Computed values

[GW (G₀W₀@r2SCAN)] 27R-CSi: calculated lowest direct bandgap = 4.181 eV [expt.: CSi (3C, F-43m): smallest direct gap = 5.8 eV (X5v-X1c critical point transition, assigned with band calculation, reflectivity)]
[HSE] MgO6Pt3 (Cmmm, No. 65): calculated lowest direct bandgap = 1.356 eV
[rev-vdW-DF2] CdI2-type HfS2, at 1 GPa: calculated lowest direct bandgap = 1.733 eV
[TPSS] ordered In0.4Al0.6As0.8Sb0.2 (R3m, No. 160): calculated lowest direct bandgap = 0.489 eV
[HSE] Ga2BP3 (P3m1), -1.5% biaxial strain in the (0001) plane: calculated lowest direct bandgap = 1.857 eV
[PBE0-1/3] PbSSeSn (R3m, No. 160): calculated lowest direct bandgap = 1.036 eV
[r²SCAN] ordered Hg0.4Zn0.6S0.2Se0.8 (R3m, No. 160), +2.4% biaxial strain in the (11-20) plane (remark: doubtful: the gap is so narrow that the bands may be crossed or inverted): calculated lowest direct bandgap = 0.123 eV
[HSE06+D3] fluorite-type SrCl2 (Fm-3m), -1.6% uniaxial strain along [110]: calculated lowest direct bandgap = 6.821 eV, energy difference ΔE with respect to the unstrained lattice = 0.858 meV atom⁻¹, uniaxial tensile stress (negative in compression) = -0.493 GPa [expt.: unstrained SrCl2 (Fm-3m): band gap = 7.5 eV (Cl K and L2)]
[HSE12s] B2Ga2InSb5 (R3m, No. 160) (remark: doubtful): calculated lowest direct bandgap = 0.286 eV
[HSE06+D3] Br2ClSi (C2/m, No. 12), at 1.5 GPa: calculated lowest direct bandgap = 5.495 eV
[r2SCAN+SOC] Br6CsIn2La (R3, No. 146): calculated lowest direct bandgap = 2.912 eV
[HSE] LiNbO3-type GeO3Zn (R3c, No. 161), +1% uniaxial strain along [11-20]: calculated lowest direct bandgap = 3.625 eV
[HSE06+D3(BJ)] La2O2BrI (P4mm): calculated lowest direct bandgap = 4.754 eV
[GGA-PBEsol] Al2HgSe4 (P-42m, No. 111): calculated lowest direct bandgap = 1.191 eV
[PBEsol0] CuGeHgNaSSe3 (P1, No. 1): calculated lowest direct bandgap = 1.714 eV
[HSE] Li2O4RbV (I-42m, No. 121), on the lattice of KLi2VO4: calculated lowest direct bandgap = 5.482 eV